Computed values

Compound, Symmetry, Case, Method, Remark, Result, measured
magnesium metagermanate (MgGeO₃), R3̄, R3̄ atomic arrangement with 62% mixed pairs, DFT-r2SCAN, -, volume 9.9 Å³ per atom, "MgGeO3 (C2/c): volume 10.88 Å³/atom (293 K, diffraction)"
Co1 Ni3 Se4, P4̄3m, -1% biaxial strain parallel to (110), DFT-HSE06, doubtful, net magnetic moment 0.13 μB per atom, -
MoPt2-type VNi₂, -, +1.2% biaxial strain parallel to (001), DFT-PBEsol, -, calculated band gap 0.00 eV, -
WO2, Fm-3m, -, TM, doubtful, density of states within about 0.2 eV of the Fermi level 1.520 states/eV per atom, -
strontium orthovanadate (Sr₃V₂O₈), C2, -, DFT-PBEsol, -, lattice constant a 9.672 Å; lattice constant b 5.574 Å; lattice constant c 7.412 Å; density 4.546 g/cm³; mean distance to the nearest neighbour 1.880 Å; β of the conventional cell 115.7 °, -
wurtzite MgTe, P63mc, -3% uniaxial strain along [11-20], DFT-r2SCAN, -, volume 33.4 Å³ per atom, unstrained MgTe (P63mc): volume 32.42 Å³/atom (diffraction)
N2 O6 Sb1 Sr4 Ta1, Amm2, -, rSCAN, doubtful: it includes the strain energy of another functional's geometry, formation energy -2.42 eV per atom, -
Nb1 Pt3, Pm3̄m, -, DFT-r2SCAN, -, volume 15.7 Å³ per atom, Nb1 Pt3 (P21/m): volume 15.35 Å³/atom (diffraction)
Ag2 Al1 Ga1 Se4, I4̄, -, DFT-PBEsol, -, volume 24.2 Å³ per atom, -
B1 Sn1 Ta1 Zr1, P3m1, -, DFT-PBEsol, -, density of states within about 0.4 eV of the Fermi level 0.404 states/eV per atom, -
iridium monoboride (IrB), Cmcm, +3% biaxial strain parallel to (010), DFT-PBEsol, -, volume 11.6 Å³ per atom, -
VOCl, -, "sheet, +1.2% biaxial strain in its plane", DFT (LDA), -, work function 5.35 eV, -
Fe2 La1 O5 Sr1, P4/mmm, -, DFT-PBEsol, -, lowest optical phonon at the zone centre (negative if imaginary) 80.36 cm⁻¹, -
Hf1 Mo2 Si4 Zr3, Amm2, +1% biaxial strain parallel to (001), DFT-HSE06, -, volume 17.1 Å³ per atom, -
In3Ga4PAs6, R3m, -, DFT-HSE06, -, calculated smallest direct gap 0.610 eV, -
ordered HgSe₀.₇₅S₀.₂₅, Pm, -, r2SCAN+D4, "doubtful: the cells may differ in a second way, such as a distortion that only some of them made, so their differences needn't come from the stated change", reflectance at 589 nm 30.14 %, -